Simulation summary

We ran GGA-PBE on the (001) facet of ScAlO₃ perovskite (7.5 Å thick) and found that its average nearest-neighbor distance is 1.926 angstrom, its geometric slab thickness excluding atomic radii is 6.668 angstrom and its minimum nearest-neighbour distance is 1.844 angstrom. When a neutral missing silicon atom (next to 4 Si and 4 Zr) in C49 ZrSi₂ (silicon-rich, 30 atoms/cell) is calculated with PET-OMAD-S (machine-learned potential), the formation energy is 1.96 eV. We ran HSE06@PBE on the (112̄0) facet of Cd₂MgSeTe₂ in P3m1, No. 156 (4.5 Å thick) and found that its computed bandgap energy is 2.89 eV. We ran SevenNet-l3i5 (machine-learned potential) on PtAu in P4/mmm, No. 123 and found that its modulus of rigidity (Hill average) is 39.65 GPa, its Young's modulus (Voigt–Reuss–Hill average) is 111.3 GPa, its mixing energy relative to Pt and Au in the Fm3̄m structure is 71.49 meV/atom, its Poisson's ratio ν_H in the Hill approximation is 0.404, its isotropic aggregate V_P is 3.562 km/s and its aggregate shear-wave velocity V_S is 1.428 km/s. When Fe₂CoNi₂ in Cm, No. 8 is calculated with MEAM (force field), the compression modulus is 192 GPa. We ran MACE-MPA-0 (machine-learned potential) on Cu substituting for Zr in HfZrO4 in Pc (1 in 4) and found that its substitutional energy is 10.94 eV. We ran PBE0@PBE on the (100) facet of Cs₃BrI₂ in Cmmm, No. 65 (6.3 Å thick) and found that its computed smallest valence-to-conduction band gap at the same k-point is 5.036 eV. We ran GGA-PBEsol on the (111) surface of Pd in Fm-3m (9.0 Å film) and found that its average nearest-neighbor distance is 2.734 angstrom, its geometric slab thickness excluding atomic radii is 6.698 angstrom and its minimum nearest-neighbour distance is 2.728 angstrom. We ran GGA-PBE on the (110) facet of InAl₃ in Pmmm, No. 47 (4.8 Å thick) and found that its work function φ is 4.13 eV. When the (100) facet of AgLiS in Cmcm, No. 63 (6.8 Å thick) is calculated with GGA-PBE, the electron affinity χ is 2.73 eV. When the (112̄0) facet of HfTiVN₃ in P3m1, No. 156 (7.7 Å thick) is calculated with GGA-PBE (remark: doubtful), the work function φ is 3.41 eV. We ran HSE06@PBE on BaSe₃ in P4̄2₁m, No. 113 and found that its computed width of the largest electronic gap close to E_F is 1.821 eV and its computed energy gap between occupied and unoccupied states is 1.821 eV. Measurements on BaSe3 (P-421m) find a band gap of 1.6 eV (powder, optical absorption edge). When the (010) facet of BiSbSTe₂ in C2/m, No. 12 (6.3 Å thick) is calculated with GGA-PBE, the VBM depth below vacuum is 4.64 eV. We ran RPBE on CaPbTe₂ in R3̄m, No. 166 and found that its electron effective mass m* is 0.19 m0. When Ba2ZnSb2 in Ibam is calculated with PET-OMAD-S (machine-learned potential), the V/N is 34.6 Å³/atom. Experiment gives Ba2ZnSb2 (Ibam) a volume of 35.37 Å³/atom (200 K, diffraction). When α-ZrNI in Pmmn, No. 59 is calculated with PBE+D3(BJ), the V/N is 23.9 Å³/atom.